First-principles data

| Crystal | Symmetry | Method | V/N [Å^3/atom] | expt. |
|---|---|---|---|---|
| ilmenite-type NiTiO$_3$ | - | HSEsol | 9.8 | volume = 10.11 Å³/atom (diffraction) |
| NdPO4 | P21/c | HSEsol | 12.0 | volume = 12.14 Å³/atom (diffraction) |
| spinel ZnCr$_2$Se$_4$ | - | vdW-DF3-opt2 | 20.7 | - |
| USi3 | Pm-3m | LAK | 16.6 | volume = 16.36 Å³/atom (diffraction) |
| ThCr2Si2-type BaPd2As2 | I4/mmm | optB88-vdW | 21.6 | - |
| Ti$_3$O$_5$(OH)$_2$ | C2/m, monoclinic | rev-vdW-DF2 | 11.7 | volume = 11.31 Å³/atom (300 K, diffraction) |
| SbTeI | C2/m, monoclinic | HSE06+D3 | 32.6 | volume = 34.63 Å³/atom (diffraction) |
| perite (PbBiO$_2$Cl) | - | BLYP | 22.0 | volume = 19.49 Å³/atom (diffraction) |
| half-Heusler GdPdBi | - | PBE+D3 | 24.8 | - |
| Nb$_4$AlC$_3$ | P6$_3$/mmc, hexagonal | LAK | 13.2 | - |
| CaAl2Si2O7(OH)2·H2O | Cmcm | DFT (r2SCAN) | 8.9 | volume = 8.88 Å³/atom (295 K, diffraction) |
| 1T-CrTe$_2$ | P$\bar{3}$m1, trigonal | AM05 | 24.4 | - |
| LuNiSi3 | Cmmm | LAK | 15.9 | - |
| kesterite Cu$_2$ZnSnS$_4$ | - | r2SCAN+D3 | 19.5 | volume = 20.02 Å³/atom (293 K, diffraction) |
| rock-salt LiCl | Fm-3m | PET-OMat (a learned potential that was trained on PBE), at its own relaxed structure and not DFT's | 17.0 | volume = 17.00 Å³/atom (diffraction) |
| Ba$_3$Gd$_2$P$_4$S$_{16}$ | Pbcn, orthorhombic | vdW-DF2 | 27.3 | volume = 24.87 Å³/atom (293 K, diffraction) |
| InPS$_4$ | I$\bar{4}$, tetragonal | hybrid DFT (HSE06) | 25.4 | volume = 23.87 Å³/atom (diffraction) |
| CsCl-type YIr | - | revPBE | 20.5 | volume = 19.65 Å³/atom (diffraction) |
| FeSi-type CoSi | - | HSE06+D3 | 10.5 | - |
| Bi6Cu3S10I | Pnma | MS2 | 23.7 | volume = 23.98 Å³/atom (296 K, diffraction) |
| sodium beta-alumina (NaAl$_{11}$O$_{17}$) | - | DFT (r2SCAN) | 10.5 | volume = 10.53 Å³/atom (diffraction) |
| Rb3Ti3O(PO4)3(P2O7) | Pca21 | vdW-DF-cx | 13.9 | - |
| Li2Pt3B | P4332 | LAK | 13.5 | volume = 12.84 Å³/atom (diffraction) |
| CsYZnSe$_3$ | Cmcm, orthorhombic | revPBE+D3 | 29.3 | volume = 29.82 Å³/atom (153 K, diffraction) |